We ran MS2 on a neutral Sc vacancy (6-fold site) in Sc3Al3N2O6 in C2/m (28-atom cell) (remark: doubtful: the moment doesn't fit the electron count, so bands are partly filled on this k-mesh) and found that its cell spin magnetic moment is 2.082 μB and its maximum spin magnetic moment on a single atom is 0.570 μB.

We ran MS-PBEl on the AgBaF6 (010) surface in C2/m (11.5 Å thick) and found that its density of electronic states g(E) within roughly 0.2 eV on either side of the Fermi level is 0.377 states/eV per atom.

We ran vdW-DF2 on a neutral Ni vacancy (next to 8 Al, 2 Co, 3 Ni and 1 Ru) in RuCo2Ni3Al6 in Pmm2 (24-atom cell) (remark: doubtful) and found that its cell spin magnetic moment is 0.015 μB and its maximum spin magnetic moment on a single atom is 0.021 μB.

When the (001) surface of Ca2FeN2 in C2/m (5.6 Å film) is calculated with r²SCAN (remark: not the ground state; doubtful), the CBM depth below vacuum is 1.71 eV.

When P substituting for Ge in Y4SiGeS2 in I-4m2 (1 in 4) is calculated with r²SCAN, the density of electronic states g(E) within roughly 0.4 eV on either side of the Fermi level is 0.157 states/eV per atom.

When Ga2CaSr2P4 in P1 is calculated with PBEsol, the electron effective mass m* is 0.39 m_e.

We ran PET-OMat-S+D3(BJ) (machine-learned potential) on Hg substituting for Ga in GaAlB2As4 in Amm2 (1 in 4) and found that its energy of substitution is 1.44 eV.

When Co2C in Pnnm is calculated with PBEsol, the cell volume per atom is 8.9 Å³ per atom. In experiments on it, the volume is 9.38 Å³/atom (diffraction).

When a neutral nickel antisite on the ruthenium site (next to 9 Al, 1 Ni and 4 Ru) in Al6AgNiRu2 in Amm2 (30-atom cell, μi = μi(pure element)) is calculated with WC (remark: doubtful: it includes the strain energy of another functional's geometry), the defect formation enthalpy ΔHf is 1.00 eV.

We ran r2SCAN-L on Co4Zn in I4/m and found that its calculated energy band gap is 0.00 eV.

We ran r²SCAN on Cu3AsTe4 in Pmn2_1 and found that its lattice parameter a is 8.416 Å, its cell parameter along the b axis is 7.235 Å and its c-axis lattice parameter is 6.949 Å.

When the TaZr2Ge6 (001) surface in C222 (20.8 Å thick) is calculated with HISS, the density of electronic states g(E) within roughly 0.2 eV on either side of the Fermi level is 0.277 states/eV per atom.

We ran MS2 on IrCaO3 in Cmcm and found that its magnetic moment per atom is 0.20 Bohr magnetons per atom. Experiment gives it a saturation moment per atom of 0.008 μB (polycrystal, 5 K, SQUID magnetometry).

When osmium at the iron position (site 2 of 3) in GaFe6Si in P4/mmm (16.7% Os-doped) is calculated with HLE17, the density of electronic states g(E) within roughly 0.4 eV on either side of the Fermi level is 0.754 states/eV per atom, the electron spin polarization in an energy window around EF is -60.39 %, the cell spin magnetic moment is 13.24 μB and the maximum spin magnetic moment on a single atom is 2.612 μB.

When bismuth at the niobium position (site 2 of 2) in NbSe2 in P6_3/mmc (site fraction 1/12) is calculated with SevenNet-l3i5 (machine-learned potential) (remark: doubtful: it includes the strain energy of another functional's geometry), the energy of substitution is 3.14 eV.

We ran r²SCAN on VMo3S6Se2 in P-6m2 and found that its maximum spin magnetic moment on a single atom is 1.033 μB.